DFT results

1. Hf6N (P-31m): r2SCAN+rVV10 density 13.23 g/cm³, energy above competing phases 11 meV/atom, cohesive energy 7.04 eV/atom, states at Fermi level 0.66 per eV per atom
2. RhTaP (Pnma): r²SCAN volume 14 Å³/atom
3. hexagonal Ce2O3: r²SCAN (remark: the magnetic order is undecided) magnetic moment 0.0 μB/atom
4. SrGeTeO6 (P312): HSE06+D3 volume 13 Å³/atom [measured: volume = 13.34 Å³/atom (diffraction)]
5. (100)-oriented SnHfO4 surface (Cmmm): r²SCAN adsorption energy of H on an anion -0.74 eV
6. CrSCl (Pmmn): HSE06 theoretical least direct gap 1.88 eV
7. SnIn2Te4 (I-4): r2SCAN+rVV10 formation energy -0.3 eV/atom
8. (301)-oriented GaAg2Ca surface (Pnma): r²SCAN work function 3.7 eV
9. Y7WSi8O28 (P1): r²SCAN (remark: the magnetic order is undecided) magnetic moment 0.1 μB/atom
10. (112)-oriented Ga8RhY2 surface (P4/mmm): r²SCAN surface energy 1.1 J/m2
11. Mg5Ti13O30 (Pm): r²SCAN volume 11 Å³/atom
12. (100)-oriented GaY3N surface (Pm-3m): r²SCAN surface energy 1.1 J/m2
13. W2Ni3Si (P63/mmc), (11-23) surface: r²SCAN surface energy 3.2 J/m2
14. CaBe8Cd7Sn16P32 (P-4), (201) surface: r²SCAN (remark: may be polar) surface energy 0.8 J/m2
15. Sn3Ba4O10 (Cmce): r²SCAN volume 16 Å³/atom
16. (211)-oriented CeAsS surface (Pnma): r2SCAN+rVV10 surface energy 0.8 J/m2
17. BaLiAs (P-6m2), H_i: the study of a defect (r2SCAN, against HSE06's band edges) defect's formation energy in mid-gap, under the growth that favours it 0.30 eV
18. Cd2B2O5 (P-1): an optimally tuned hybrid (PBE-based) tuned share of exact exchange at short range 31.4 %, spread of the Wannier function that it's tuned on 0.94 Å²
19. KGaSb4 (Pnma): r2SCAN+rVV10 bulk modulus 26 GPa
20. Zn7CaTe8O32 (C2): r2SCANh formation energy -1.3 eV/atom
21. BaAs2F12 (P-4m2): HSE06+D3 volume 16 Å³/atom
22. η-Ta2N3 (Pnma), dilute F solute: PBEsol heat of solution of F on N's site -2.85 eV, heat of solution of F on N's site at saturation 0.58 eV, change of volume by one atom of F on N's site 3.1 Å³
23. YSnGe (Cmcm), (151) surface: r²SCAN work function 3.6 eV
24. YAlSi (Cmcm), (111) surface: r²SCAN surface energy 1.3 J/m2